PBEsol+SOC gives Mg3SSe2 in No. 71 (+2% isotropic strain within the (001) plane) a calculated E_gap of 1.8 eV.

rev-vdW-DF2 gives Ag2ZnSiTe4 in I-42m a calculated E_gap of 0.0 eV.

LDA predicts that ordered AlP0.5As0.5 in No. 160 has a formation energy of -0.5 eV/atom.

PBEsol gives Ba2AgCuAl6 in No. 166 (remark: without LO-TO splitting) an ω_max(Γ) of 432 1/cm.

r2SCAN+D3(BJ) gives ordered Mg0.5Cd0.5SiAs2 in No. 82 a directionally averaged hole effective mass (harmonic mean) of 0.247 mₑ.

PBEsol predicts that RuPdCuGa in Pmmm has a near-Fermi-level density of states (DOS, window half-width ≈ 0.2 eV) of 0.791 states/eV per atom, a mean magnitude of the group velocity on the Fermi surface of 2.940 10⁵ m/s, a Hill-averaged shear modulus GH of 76.94 GPa, a Hill Young's modulus EH of 205.6 GPa, a ħω_p (directional average) of 4.534 eV and a ρ × λ (directional average) of 9.303 10⁻¹⁶ Ω m².

r2SCAN predicts that ScGaAlN3 in No. 44 (-1% isotropic strain within the (001) plane) has a mean atomic volume of 10 Å^3/atom.

PBEsol gives ordered K0.5Na0.5MgBi in No. 99 a lowest ω_opt(Γ) (< 0 if imaginary) of 53.42 1/cm, a mean phonon thermal conductivity κph at a temperature of 300 K of 1.327 W/mK, a phonon thermal conductivity perpendicular to the c-axis at 300 K of 1.744 W/mK, a κph ∥ c at 300 K of 0.494 W/mK and a κl,avg (300 K, no isotope scattering) of 1.353 W/mK.

PBEsol gives Ta3NbPt in No. 8 an incompressibility of 225 GPa.

MGGAC gives BaPtZn in No. 187 a near-Fermi-level density of states (DOS, window half-width ≈ 0.2 eV) of 0.366 states/eV per atom and a mean magnitude of the group velocity on the Fermi surface of 5.674 10⁵ m/s.

HSE06 predicts that AuCu in No. 221 (remark: doubtful: it includes the strain energy of another functional's geometry) has a formation energy of -0.1 eV/atom. When AuCu (AuCu I, P4/mmm) is measured, the formation enthalpy is -17.9 kJ/mol (298 K).

r2SCAN predicts that TiHfTaGe6 in P2 (at 3 GPa) (remark: without LO-TO splitting) has an ω_max(Γ) of 286 1/cm.

r2SCAN+D3(BJ) gives WReS3Se in No. 156 (remark: without LO-TO splitting) an ω_max(Γ) of 436 1/cm.

AM05 predicts that ordered Zn0.25Cd0.75Te in No. 25 has a mean atomic volume of 33 Å^3/atom.

HSE03 predicts that MgLaScCd in No. 216 has a lowest ω_opt(Γ) (< 0 if imaginary) of 98.89 1/cm.

TM gives Co2FeGa in No. 123 a mean atomic volume of 11 Å^3/atom. In the lab, Co2FeGa (Fm-3m) shows a volume of 11.80 Å³/atom (diffraction).

r2SCAN+D3(BJ) gives ZrSnS3Te in P3m1 a lowest ω_opt(Γ) (< 0 if imaginary) of 20.94 1/cm.

r2SCAN gives SrLi2GeS2Se2 in No. 5 (+2% isotropic strain within the (001) plane) a longest Sr–X distance (X = first-shell neighbor) of 3.330 angstrom and an ε⊥ (normal to the (001) plane) of -1.275 %.

vdW-DF2 gives CaMg2CdO4 in No. 65 (-1.5% isotropic strain within the (001) plane) a mean atomic volume of 12 Å^3/atom.

r2SCAN predicts that GeSn4C in No. 8 (P = 1.5 GPa) has a mean atomic volume of 25 Å^3/atom.

HSE06 predicts that Cs2MoO2S2 in No. 15 (under biaxial strain of -3.6% in the (001) plane, other dimensions fixed) has a calculated Eg (direct) of 3.332 eV.

r2SCAN predicts that ordered Cd0.5Hg0.5Se0.5Te0.5 in No. 156 has a lowest ω_opt(Γ) (< 0 if imaginary) of 19.56 1/cm.

MACE-MPA-0 (machine-learned potential) predicts that Nb6CN2 in No. 162 has a formation energy of -0.7 eV/atom.

r2SCAN predicts that BaMnCoP2 in No. 119 has a C33 of 121.7 GPa, a C44 of 52.64 GPa, a Hill-averaged Poisson ratio of 0.243, a longitudinal sound velocity vl (polycrystalline) of 5.490 km/s, a transverse sound velocity vt of the polycrystalline aggregate of 3.199 km/s and a θD^el of 403.6 K.